Simulation summary

Task: estimate the r2SCAN result for Ag2CdGeS4 in Pna21.
Answer: r2SCAN phonon thermal conductivity in the a direction at 300 K from Boltzmann transport theory 0.45 W m-1 K-1, BTE-calculated b-direction phonon thermal conductivity κ_ph at 300 K in r2SCAN 0.49 W m-1 K-1, lattice thermal conductivity along the c axis at 300 K (BTE, r2SCAN) 0.53 W m-1 K-1, r2SCAN BTE mean free path Λ_50 at 50% thermal conductivity accumulation at 300 K 26.9 nm, average lattice thermal conductivity κ_L at 300 K without isotope scattering (Boltzmann transport equation, r2SCAN) 0.49 W m-1 K-1 and fractional four-phonon contribution to the inverse lifetime of heat-carrying phonons at 300 K from Boltzmann transport theory at the r2SCAN level 26.2 %

Task: estimate the r2SCAN result for ZnGeTeO6 in P312.
Answer: r2SCAN phonon thermal conductivity in the a direction at 300 K from Boltzmann transport theory 8.81 W m-1 K-1, BTE-calculated b-direction phonon thermal conductivity κ_ph at 300 K in r2SCAN 8.81 W m-1 K-1, lattice thermal conductivity along the c axis at 300 K (BTE, r2SCAN) 5.38 W m-1 K-1, r2SCAN BTE mean free path Λ_50 at 50% thermal conductivity accumulation at 300 K 26.4 nm, average lattice thermal conductivity κ_L at 300 K without isotope scattering (Boltzmann transport equation, r2SCAN) 7.81 W m-1 K-1 and fractional four-phonon contribution to the inverse lifetime of heat-carrying phonons at 300 K from Boltzmann transport theory at the r2SCAN level 14.1 %

Q: What does r2SCAN give for Li3AgS2 in Ibam?
A: The r2SCAN phonon thermal conductivity in the a direction at 300 K from Boltzmann transport theory is 2.35 W m-1 K-1, the BTE-calculated b-direction phonon thermal conductivity κ_ph at 300 K in r2SCAN is 2.16 W m-1 K-1, the lattice thermal conductivity along the c axis at 300 K (BTE, r2SCAN) is 3.54 W m-1 K-1, the r2SCAN BTE mean free path Λ_50 at 50% thermal conductivity accumulation at 300 K is 18.6 nm, the average lattice thermal conductivity κ_L at 300 K without isotope scattering (Boltzmann transport equation, r2SCAN) is 2.73 W m-1 K-1 and the fractional four-phonon contribution to the inverse lifetime of heat-carrying phonons at 300 K from Boltzmann transport theory at the r2SCAN level is 19.0 %.

Q: What does r2SCAN give for La3Al5O12 in Ia-3d?
A: The r2SCAN phonon thermal conductivity in the a direction at 300 K from Boltzmann transport theory is 7.97 W m-1 K-1, the BTE-calculated b-direction phonon thermal conductivity κ_ph at 300 K in r2SCAN is 7.97 W m-1 K-1, the lattice thermal conductivity along the c axis at 300 K (BTE, r2SCAN) is 7.97 W m-1 K-1, the r2SCAN BTE mean free path Λ_50 at 50% thermal conductivity accumulation at 300 K is 214.8 nm, the average lattice thermal conductivity κ_L at 300 K without isotope scattering (Boltzmann transport equation, r2SCAN) is 8.02 W m-1 K-1 and the fractional four-phonon contribution to the inverse lifetime of heat-carrying phonons at 300 K from Boltzmann transport theory at the r2SCAN level is 3.4 %.

Q: What does r2SCAN give for kyawthuite (BiSbO4) in C2/c?
A: The r2SCAN phonon thermal conductivity in the a direction at 300 K from Boltzmann transport theory is 8.56 W m-1 K-1, the BTE-calculated b-direction phonon thermal conductivity κ_ph at 300 K in r2SCAN is 7.07 W m-1 K-1, the lattice thermal conductivity along the c axis at 300 K (BTE, r2SCAN) is 9.57 W m-1 K-1, the r2SCAN BTE mean free path Λ_50 at 50% thermal conductivity accumulation at 300 K is 34.7 nm, the average lattice thermal conductivity κ_L at 300 K without isotope scattering (Boltzmann transport equation, r2SCAN) is 8.03 W m-1 K-1 and the fractional four-phonon contribution to the inverse lifetime of heat-carrying phonons at 300 K from Boltzmann transport theory at the r2SCAN level is 7.8 %.

Task: estimate the r2SCAN result for chalcopyrite ZnSnP2.
Answer: r2SCAN phonon thermal conductivity in the a direction at 300 K from Boltzmann transport theory 37.97 W m-1 K-1, BTE-calculated b-direction phonon thermal conductivity κ_ph at 300 K in r2SCAN 37.97 W m-1 K-1, lattice thermal conductivity along the c axis at 300 K (BTE, r2SCAN) 38.88 W m-1 K-1, r2SCAN BTE mean free path Λ_50 at 50% thermal conductivity accumulation at 300 K 411.2 nm, average lattice thermal conductivity κ_L at 300 K without isotope scattering (Boltzmann transport equation, r2SCAN) 43.74 W m-1 K-1 and fractional four-phonon contribution to the inverse lifetime of heat-carrying phonons at 300 K from Boltzmann transport theory at the r2SCAN level 14.0 %
In the lab, it shows a thermal conductivity of 4.2 W/(m K) (polycrystal, 300 K, flash thermal diffusivity).

Task: estimate the r2SCAN result for GaAlP2 in P-4m2.
Answer: r2SCAN phonon thermal conductivity in the a direction at 300 K from Boltzmann transport theory 57.28 W m-1 K-1, BTE-calculated b-direction phonon thermal conductivity κ_ph at 300 K in r2SCAN 57.28 W m-1 K-1, lattice thermal conductivity along the c axis at 300 K (BTE, r2SCAN) 43.36 W m-1 K-1, r2SCAN BTE mean free path Λ_50 at 50% thermal conductivity accumulation at 300 K 326.4 nm, average lattice thermal conductivity κ_L at 300 K without isotope scattering (Boltzmann transport equation, r2SCAN) 54.12 W m-1 K-1 and fractional four-phonon contribution to the inverse lifetime of heat-carrying phonons at 300 K from Boltzmann transport theory at the r2SCAN level 5.7 %

Q: What does r2SCAN give for 3C-SiC in F-43m?
A: The r2SCAN phonon thermal conductivity in the a direction at 300 K from Boltzmann transport theory is 491.53 W m-1 K-1, the BTE-calculated b-direction phonon thermal conductivity κ_ph at 300 K in r2SCAN is 491.53 W m-1 K-1, the lattice thermal conductivity along the c axis at 300 K (BTE, r2SCAN) is 491.53 W m-1 K-1, the r2SCAN BTE mean free path Λ_50 at 50% thermal conductivity accumulation at 300 K is 514.3 nm, the average lattice thermal conductivity κ_L at 300 K without isotope scattering (Boltzmann transport equation, r2SCAN) is 571.80 W m-1 K-1 and the fractional four-phonon contribution to the inverse lifetime of heat-carrying phonons at 300 K from Boltzmann transport theory at the r2SCAN level is 1.0 %.
Experiment gives it a thermal conductivity of 4.9 W/(cm K) (β) and a thermal conductivity of 5 W/(cm K) (β (cubic, 3C)).

Q: What does r2SCAN give for MgZn3Te4 in I-42m?
A: The r2SCAN phonon thermal conductivity in the a direction at 300 K from Boltzmann transport theory is 12.77 W m-1 K-1, the BTE-calculated b-direction phonon thermal conductivity κ_ph at 300 K in r2SCAN is 12.77 W m-1 K-1, the lattice thermal conductivity along the c axis at 300 K (BTE, r2SCAN) is 12.04 W m-1 K-1, the r2SCAN BTE mean free path Λ_50 at 50% thermal conductivity accumulation at 300 K is 400.6 nm, the average lattice thermal conductivity κ_L at 300 K without isotope scattering (Boltzmann transport equation, r2SCAN) is 12.88 W m-1 K-1 and the fractional four-phonon contribution to the inverse lifetime of heat-carrying phonons at 300 K from Boltzmann transport theory at the r2SCAN level is 18.7 %.

Q: What does r2SCAN give for CuZn2InSe4 in I-42m?
A: The r2SCAN phonon thermal conductivity in the a direction at 300 K from Boltzmann transport theory is 8.24 W m-1 K-1, the BTE-calculated b-direction phonon thermal conductivity κ_ph at 300 K in r2SCAN is 8.24 W m-1 K-1, the lattice thermal conductivity along the c axis at 300 K (BTE, r2SCAN) is 8.21 W m-1 K-1, the r2SCAN BTE mean free path Λ_50 at 50% thermal conductivity accumulation at 300 K is 118.0 nm, the average lattice thermal conductivity κ_L at 300 K without isotope scattering (Boltzmann transport equation, r2SCAN) is 8.34 W m-1 K-1 and the fractional four-phonon contribution to the inverse lifetime of heat-carrying phonons at 300 K from Boltzmann transport theory at the r2SCAN level is 14.8 %.

Q: What does r²SCAN+rVV10 give for ScInS3 in Cmc21?
A: The r2SCAN phonon thermal conductivity in the a direction at 300 K from Boltzmann transport theory is 8.15 W m-1 K-1, the BTE-calculated b-direction phonon thermal conductivity κ_ph at 300 K in r2SCAN is 1.40 W m-1 K-1, the lattice thermal conductivity along the c axis at 300 K (BTE, r2SCAN) is 5.92 W m-1 K-1, the r2SCAN BTE mean free path Λ_50 at 50% thermal conductivity accumulation at 300 K is 59.0 nm, the average lattice thermal conductivity κ_L at 300 K without isotope scattering (Boltzmann transport equation, r2SCAN) is 5.17 W m-1 K-1 and the fractional four-phonon contribution to the inverse lifetime of heat-carrying phonons at 300 K from Boltzmann transport theory at the r2SCAN level is 11.6 %.

Task: estimate the r²SCAN+rVV10 result for BiS2 in C2/m.
Answer: r2SCAN phonon thermal conductivity in the a direction at 300 K from Boltzmann transport theory 1.67 W m-1 K-1, BTE-calculated b-direction phonon thermal conductivity κ_ph at 300 K in r2SCAN 2.50 W m-1 K-1, lattice thermal conductivity along the c axis at 300 K (BTE, r2SCAN) 1.15 W m-1 K-1, r2SCAN BTE mean free path Λ_50 at 50% thermal conductivity accumulation at 300 K 20.0 nm, average lattice thermal conductivity κ_L at 300 K without isotope scattering (Boltzmann transport equation, r2SCAN) 1.64 W m-1 K-1 and fractional four-phonon contribution to the inverse lifetime of heat-carrying phonons at 300 K from Boltzmann transport theory at the r2SCAN level 12.3 %

Task: estimate the r2SCAN result for BaCu2O2 in I41/amd.
Answer: r2SCAN phonon thermal conductivity in the a direction at 300 K from Boltzmann transport theory 3.14 W m-1 K-1, BTE-calculated b-direction phonon thermal conductivity κ_ph at 300 K in r2SCAN 3.14 W m-1 K-1, lattice thermal conductivity along the c axis at 300 K (BTE, r2SCAN) 2.27 W m-1 K-1, r2SCAN BTE mean free path Λ_50 at 50% thermal conductivity accumulation at 300 K 10.1 nm, average lattice thermal conductivity κ_L at 300 K without isotope scattering (Boltzmann transport equation, r2SCAN) 2.86 W m-1 K-1 and fractional four-phonon contribution to the inverse lifetime of heat-carrying phonons at 300 K from Boltzmann transport theory at the r2SCAN level 16.0 %

Q: What does r²SCAN+rVV10 give for Sr3Ga2As4 in C2/c?
A: The r2SCAN phonon thermal conductivity in the a direction at 300 K from Boltzmann transport theory is 1.83 W m-1 K-1, the BTE-calculated b-direction phonon thermal conductivity κ_ph at 300 K in r2SCAN is 2.00 W m-1 K-1, the lattice thermal conductivity along the c axis at 300 K (BTE, r2SCAN) is 1.57 W m-1 K-1, the r2SCAN BTE mean free path Λ_50 at 50% thermal conductivity accumulation at 300 K is 31.7 nm, the average lattice thermal conductivity κ_L at 300 K without isotope scattering (Boltzmann transport equation, r2SCAN) is 1.80 W m-1 K-1 and the fractional four-phonon contribution to the inverse lifetime of heat-carrying phonons at 300 K from Boltzmann transport theory at the r2SCAN level is 8.0 %.

Task: estimate the r²SCAN+rVV10 result for CsErZnTe3 in Cmcm.
Answer: r2SCAN phonon thermal conductivity in the a direction at 300 K from Boltzmann transport theory 1.90 W m-1 K-1, BTE-calculated b-direction phonon thermal conductivity κ_ph at 300 K in r2SCAN 0.48 W m-1 K-1, lattice thermal conductivity along the c axis at 300 K (BTE, r2SCAN) 1.18 W m-1 K-1, r2SCAN BTE mean free path Λ_50 at 50% thermal conductivity accumulation at 300 K 16.5 nm, average lattice thermal conductivity κ_L at 300 K without isotope scattering (Boltzmann transport equation, r2SCAN) 1.20 W m-1 K-1 and fractional four-phonon contribution to the inverse lifetime of heat-carrying phonons at 300 K from Boltzmann transport theory at the r2SCAN level 11.1 %

Task: estimate the r²SCAN+rVV10 result for Ca5Ga2Sb6 in Pbam.
Answer: r2SCAN phonon thermal conductivity in the a direction at 300 K from Boltzmann transport theory 1.30 W m-1 K-1, BTE-calculated b-direction phonon thermal conductivity κ_ph at 300 K in r2SCAN 1.26 W m-1 K-1, lattice thermal conductivity along the c axis at 300 K (BTE, r2SCAN) 2.52 W m-1 K-1, r2SCAN BTE mean free path Λ_50 at 50% thermal conductivity accumulation at 300 K 19.2 nm, average lattice thermal conductivity κ_L at 300 K without isotope scattering (Boltzmann transport equation, r2SCAN) 1.70 W m-1 K-1 and fractional four-phonon contribution to the inverse lifetime of heat-carrying phonons at 300 K from Boltzmann transport theory at the r2SCAN level 7.3 %

Q: What does r2SCAN give for Al2MoO6 in P42/mnm?
A: The r2SCAN phonon thermal conductivity in the a direction at 300 K from Boltzmann transport theory is 12.04 W m-1 K-1, the BTE-calculated b-direction phonon thermal conductivity κ_ph at 300 K in r2SCAN is 12.04 W m-1 K-1, the lattice thermal conductivity along the c axis at 300 K (BTE, r2SCAN) is 9.79 W m-1 K-1, the r2SCAN BTE mean free path Λ_50 at 50% thermal conductivity accumulation at 300 K is 31.1 nm, the average lattice thermal conductivity κ_L at 300 K without isotope scattering (Boltzmann transport equation, r2SCAN) is 11.50 W m-1 K-1 and the fractional four-phonon contribution to the inverse lifetime of heat-carrying phonons at 300 K from Boltzmann transport theory at the r2SCAN level is 4.5 %.

Q: What does r²SCAN+rVV10 give for 15R-ZnS in R3m?
A: The r2SCAN phonon thermal conductivity in the a direction at 300 K from Boltzmann transport theory is 34.62 W m-1 K-1, the BTE-calculated b-direction phonon thermal conductivity κ_ph at 300 K in r2SCAN is 34.62 W m-1 K-1, the lattice thermal conductivity along the c axis at 300 K (BTE, r2SCAN) is 34.82 W m-1 K-1, the r2SCAN BTE mean free path Λ_50 at 50% thermal conductivity accumulation at 300 K is 339.2 nm, the average lattice thermal conductivity κ_L at 300 K without isotope scattering (Boltzmann transport equation, r2SCAN) is 38.70 W m-1 K-1 and the fractional four-phonon contribution to the inverse lifetime of heat-carrying phonons at 300 K from Boltzmann transport theory at the r2SCAN level is 24.0 %.
Experiment gives ZnS (phase not stated) a thermal conductivity of 27 W/(m K) (grade ZnS(m)). Experiment gives ZnS (wurtzite, P63mc) a thermal conductivity of 27 W/(m K) (in the basal plane).

Task: estimate the r2SCAN result for bridgmanite (MgSiO3) in Pnma.
Answer: r2SCAN phonon thermal conductivity in the a direction at 300 K from Boltzmann transport theory 15.13 W m-1 K-1, BTE-calculated b-direction phonon thermal conductivity κ_ph at 300 K in r2SCAN 16.07 W m-1 K-1, lattice thermal conductivity along the c axis at 300 K (BTE, r2SCAN) 16.50 W m-1 K-1, r2SCAN BTE mean free path Λ_50 at 50% thermal conductivity accumulation at 300 K 48.9 nm, average lattice thermal conductivity κ_L at 300 K without isotope scattering (Boltzmann transport equation, r2SCAN) 16.19 W m-1 K-1 and fractional four-phonon contribution to the inverse lifetime of heat-carrying phonons at 300 K from Boltzmann transport theory at the r2SCAN level 6.3 %
In the lab, MgSiO3 (Pnma) shows a thermal conductivity of 5.1 W/(m K) (polycrystal, 295 K) and a thermal conductivity of 5.1 W/(m K) (perovskite, polycrystal, 298 K, thermal diffusivity).

Task: estimate the r²SCAN+rVV10 result for AgCuHgSiS4 in I-4.
Answer: r2SCAN phonon thermal conductivity in the a direction at 300 K from Boltzmann transport theory 0.83 W m-1 K-1, BTE-calculated b-direction phonon thermal conductivity κ_ph at 300 K in r2SCAN 0.83 W m-1 K-1, lattice thermal conductivity along the c axis at 300 K (BTE, r2SCAN) 0.47 W m-1 K-1, r2SCAN BTE mean free path Λ_50 at 50% thermal conductivity accumulation at 300 K 10.0 nm, average lattice thermal conductivity κ_L at 300 K without isotope scattering (Boltzmann transport equation, r2SCAN) 0.71 W m-1 K-1 and fractional four-phonon contribution to the inverse lifetime of heat-carrying phonons at 300 K from Boltzmann transport theory at the r2SCAN level 30.7 %

Q: What does r2SCAN give for NaYS2 in R-3m?
A: The r2SCAN phonon thermal conductivity in the a direction at 300 K from Boltzmann transport theory is 5.90 W m-1 K-1, the BTE-calculated b-direction phonon thermal conductivity κ_ph at 300 K in r2SCAN is 5.90 W m-1 K-1, the lattice thermal conductivity along the c axis at 300 K (BTE, r2SCAN) is 2.41 W m-1 K-1, the r2SCAN BTE mean free path Λ_50 at 50% thermal conductivity accumulation at 300 K is 17.6 nm, the average lattice thermal conductivity κ_L at 300 K without isotope scattering (Boltzmann transport equation, r2SCAN) is 4.76 W m-1 K-1 and the fractional four-phonon contribution to the inverse lifetime of heat-carrying phonons at 300 K from Boltzmann transport theory at the r2SCAN level is 12.0 %.

Q: What does r2SCAN give for RbNaO in P4/nmm?
A: The r2SCAN phonon thermal conductivity in the a direction at 300 K from Boltzmann transport theory is 2.39 W m-1 K-1, the BTE-calculated b-direction phonon thermal conductivity κ_ph at 300 K in r2SCAN is 2.39 W m-1 K-1, the lattice thermal conductivity along the c axis at 300 K (BTE, r2SCAN) is 1.12 W m-1 K-1, the r2SCAN BTE mean free path Λ_50 at 50% thermal conductivity accumulation at 300 K is 2.4 nm, the average lattice thermal conductivity κ_L at 300 K without isotope scattering (Boltzmann transport equation, r2SCAN) is 1.97 W m-1 K-1 and the r2SCAN four-phonon scattering fraction for heat-carrying modes at 300 K is 23 %.

Q: What does r2SCAN give for BaY2Te4 in Pnma?
A: The r2SCAN phonon thermal conductivity in the a direction at 300 K from Boltzmann transport theory is 1.06 W m-1 K-1, the BTE-calculated b-direction phonon thermal conductivity κ_ph at 300 K in r2SCAN is 2.52 W m-1 K-1, the lattice thermal conductivity along the c axis at 300 K (BTE, r2SCAN) is 1.28 W m-1 K-1, the r2SCAN BTE mean free path Λ_50 at 50% thermal conductivity accumulation at 300 K is 20.9 nm, the average lattice thermal conductivity κ_L at 300 K without isotope scattering (Boltzmann transport equation, r2SCAN) is 1.64 W m-1 K-1 and the fractional four-phonon contribution to the inverse lifetime of heat-carrying phonons at 300 K from Boltzmann transport theory at the r2SCAN level is 9.7 %.

Q: What does r2SCAN give for ScSe2 in C2/m?
A: The r2SCAN phonon thermal conductivity in the a direction at 300 K from Boltzmann transport theory is 2.80 W m-1 K-1, the BTE-calculated b-direction phonon thermal conductivity κ_ph at 300 K in r2SCAN is 7.65 W m-1 K-1, the lattice thermal conductivity along the c axis at 300 K (BTE, r2SCAN) is 6.70 W m-1 K-1, the r2SCAN BTE mean free path Λ_50 at 50% thermal conductivity accumulation at 300 K is 30.1 nm, the average lattice thermal conductivity κ_L at 300 K without isotope scattering (Boltzmann transport equation, r2SCAN) is 5.86 W m-1 K-1 and the fractional four-phonon contribution to the inverse lifetime of heat-carrying phonons at 300 K from Boltzmann transport theory at the r2SCAN level is 8.3 %.

Task: estimate the r2SCAN result for ZnAl2GeN4 in I-42m.
Answer: r2SCAN phonon thermal conductivity in the a direction at 300 K from Boltzmann transport theory 82.09 W m-1 K-1, BTE-calculated b-direction phonon thermal conductivity κ_ph at 300 K in r2SCAN 82.09 W m-1 K-1, lattice thermal conductivity along the c axis at 300 K (BTE, r2SCAN) 73.65 W m-1 K-1, r2SCAN BTE mean free path Λ_50 at 50% thermal conductivity accumulation at 300 K 334.7 nm, average lattice thermal conductivity κ_L at 300 K without isotope scattering (Boltzmann transport equation, r2SCAN) 86.87 W m-1 K-1 and fractional four-phonon contribution to the inverse lifetime of heat-carrying phonons at 300 K from Boltzmann transport theory at the r2SCAN level 3.0 %

Task: estimate the r2SCAN result for Ba3In2O6 in I4/mmm.
Answer: r2SCAN phonon thermal conductivity in the a direction at 300 K from Boltzmann transport theory 2.62 W m-1 K-1, BTE-calculated b-direction phonon thermal conductivity κ_ph at 300 K in r2SCAN 2.62 W m-1 K-1, lattice thermal conductivity along the c axis at 300 K (BTE, r2SCAN) 1.89 W m-1 K-1, r2SCAN BTE mean free path Λ_50 at 50% thermal conductivity accumulation at 300 K 10.7 nm, average lattice thermal conductivity κ_L at 300 K without isotope scattering (Boltzmann transport equation, r2SCAN) 2.38 W m-1 K-1 and fractional four-phonon contribution to the inverse lifetime of heat-carrying phonons at 300 K from Boltzmann transport theory at the r2SCAN level 19.2 %

Q: What does r2SCAN give for Mg3Ga2S6 in R3?
A: The r2SCAN phonon thermal conductivity in the a direction at 300 K from Boltzmann transport theory is 6.23 W m-1 K-1, the BTE-calculated b-direction phonon thermal conductivity κ_ph at 300 K in r2SCAN is 6.23 W m-1 K-1, the lattice thermal conductivity along the c axis at 300 K (BTE, r2SCAN) is 6.16 W m-1 K-1, the r2SCAN BTE mean free path Λ_50 at 50% thermal conductivity accumulation at 300 K is 84.7 nm, the average lattice thermal conductivity κ_L at 300 K without isotope scattering (Boltzmann transport equation, r2SCAN) is 6.26 W m-1 K-1 and the fractional four-phonon contribution to the inverse lifetime of heat-carrying phonons at 300 K from Boltzmann transport theory at the r2SCAN level is 7.7 %.

Q: What does r2SCAN give for BaCuScS3 in Cmcm?
A: The r2SCAN phonon thermal conductivity in the a direction at 300 K from Boltzmann transport theory is 4.32 W m-1 K-1, the BTE-calculated b-direction phonon thermal conductivity κ_ph at 300 K in r2SCAN is 2.38 W m-1 K-1, the lattice thermal conductivity along the c axis at 300 K (BTE, r2SCAN) is 2.77 W m-1 K-1, the r2SCAN BTE mean free path Λ_50 at 50% thermal conductivity accumulation at 300 K is 17.2 nm, the average lattice thermal conductivity κ_L at 300 K without isotope scattering (Boltzmann transport equation, r2SCAN) is 3.18 W m-1 K-1 and the fractional four-phonon contribution to the inverse lifetime of heat-carrying phonons at 300 K from Boltzmann transport theory at the r2SCAN level is 8.5 %.

Q: What does r²SCAN+rVV10 give for GaAlAsP in R3m?
A: The r2SCAN phonon thermal conductivity in the a direction at 300 K from Boltzmann transport theory is 52.72 W m-1 K-1, the BTE-calculated b-direction phonon thermal conductivity κ_ph at 300 K in r2SCAN is 52.72 W m-1 K-1, the lattice thermal conductivity along the c axis at 300 K (BTE, r2SCAN) is 46.70 W m-1 K-1, the r2SCAN BTE mean free path Λ_50 at 50% thermal conductivity accumulation at 300 K is 278.5 nm, the average lattice thermal conductivity κ_L at 300 K without isotope scattering (Boltzmann transport equation, r2SCAN) is 52.13 W m-1 K-1 and the fractional four-phonon contribution to the inverse lifetime of heat-carrying phonons at 300 K from Boltzmann transport theory at the r2SCAN level is 8.5 %.

Task: estimate the r²SCAN+rVV10 result for chalcopyrite ZnSiAs2.
Answer: r2SCAN phonon thermal conductivity in the a direction at 300 K from Boltzmann transport theory 23.58 W m-1 K-1, BTE-calculated b-direction phonon thermal conductivity κ_ph at 300 K in r2SCAN 23.58 W m-1 K-1, lattice thermal conductivity along the c axis at 300 K (BTE, r2SCAN) 21.09 W m-1 K-1, r2SCAN BTE mean free path Λ_50 at 50% thermal conductivity accumulation at 300 K 275.0 nm, average lattice thermal conductivity κ_L at 300 K without isotope scattering (Boltzmann transport equation, r2SCAN) 23.67 W m-1 K-1 and r2SCAN+rVV10 four-phonon scattering fraction for heat-carrying modes at 300 K 10.2 %
In experiments on ZnSiAs2 (I-42d), the thermal conductivity is 14 W/(m K) (300 K).

Task: estimate the r²SCAN+rVV10 result for Sr3AlP3 in Cmce.
Answer: r2SCAN phonon thermal conductivity in the a direction at 300 K from Boltzmann transport theory 2.39 W m-1 K-1, BTE-calculated b-direction phonon thermal conductivity κ_ph at 300 K in r2SCAN 2.44 W m-1 K-1, lattice thermal conductivity along the c axis at 300 K (BTE, r2SCAN) 2.88 W m-1 K-1, r2SCAN BTE mean free path Λ_50 at 50% thermal conductivity accumulation at 300 K 58.0 nm, average lattice thermal conductivity κ_L at 300 K without isotope scattering (Boltzmann transport equation, r2SCAN) 2.57 W m-1 K-1 and fractional four-phonon contribution to the inverse lifetime of heat-carrying phonons at 300 K from Boltzmann transport theory at the r2SCAN level 5.0 %

Q: What does r²SCAN+rVV10 give for BaCa2Sb2 in P-3m1?
A: The r2SCAN phonon thermal conductivity in the a direction at 300 K from Boltzmann transport theory is 3.27 W m-1 K-1, the BTE-calculated b-direction phonon thermal conductivity κ_ph at 300 K in r2SCAN is 3.27 W m-1 K-1, the lattice thermal conductivity along the c axis at 300 K (BTE, r2SCAN) is 3.63 W m-1 K-1, the r2SCAN BTE mean free path Λ_50 at 50% thermal conductivity accumulation at 300 K is 33.9 nm, the average lattice thermal conductivity κ_L at 300 K without isotope scattering (Boltzmann transport equation, r2SCAN) is 3.42 W m-1 K-1 and the fractional four-phonon contribution to the inverse lifetime of heat-carrying phonons at 300 K from Boltzmann transport theory at the r2SCAN level is 9.9 %.